DFT results

## Y3PbB (space group Pm-3m), (110) surface
r2SCAN results
WF: 2.39 eV

## YMo₂ (space group Fd3̄m, No. 227), (100)-oriented surface
PBE results
surface formation energy: 2.04 J m⁻²

## ScHfV₂Si₂ (space group P4mm, No. 99)
r2SCAN results
ρ_calc: 6.55 g/cc
formation energy ΔE_cp relative to the most competing phases: 26 meV per atom
cohesive energy (E_coh): 5.55 eV atom⁻¹
DOS at the Fermi level: 0.70 per eV per atom

## SrSc₂Cu₇ (space group R3̄m, No. 166)
r2SCAN results
net magnetization: 0.00 μ_B/atom

## HfIrSn (space group P6̄2m, No. 189), (101̄0)-oriented surface
r2SCAN results
surface formation energy: 1.70 J m⁻²

## Li₁₃Ta₄O₁₆F (space group I4/m, No. 87)
HSE06 results
calculated band gap: 5.03 eV

## YPS (space group Pnma, No. 62)
r2SCAN results
enthalpy of formation: -1.79 eV atom⁻¹

## In2O3: In2O3 with 1 N and 2 Sn added, and 2 In removed, in charge state +1, structure bf873f
Our DFT code (PBEsol) results
ΔE vs. initial structure: 0.50 eV

## PrGaGe (space group I4₁md, No. 109)
r2SCAN results
ρ_calc: 6.98 g/cc
formation energy ΔE_cp relative to the most competing phases: -9 meV per atom
DOS at the Fermi level: 0.25 per eV per atom

## LiSi11BO24 (space group P1)
DD-r²SCANH results
lowest direct band-to-band transition energy minus band gap in DD-r2SCANH: 0.00 eV

## ordered NiSn₀.₂₅Ge₀.₇₅ (space group Pmn2₁, No. 31)
r2SCAN results
enthalpy of formation: -0.23 eV atom⁻¹

## SnGeO₃ (space group P2₁/c, No. 14)
HSE06+D3 results
net magnetization: 0.00 μ_B/atom

## bismuth tribromide (space group C2/m, No. 12)
r²SCAN+rVV10 results
cell volume per atom: 35.3 A^3/atom
experimental value: volume 36.37 Å³/atom (diffraction)

## Au₃Pt/Re(0001) slab strained by +0.5% and held at 400 °C
Our DFT code (PBE) results
ε_d − E_F: -3.89 eV
minimum exchange energy with the second layer: 0.57 eV
energy change upon adsorption of CO: -1.32 eV
ν(M–CO) of atop CO: 444 cm-1
C–O stretching mode of atop-bound CO: 2053 cm-1

## Rb2NiF6 (space group Fm-3m)
r²SCAN+U results
net magnetization: 0.00 μ_B/atom

## Cl–Si–Si(O)–Cl dimers
VASP (PBE, initial state) results
right-atom Si 2p BE shift: 0.78 eV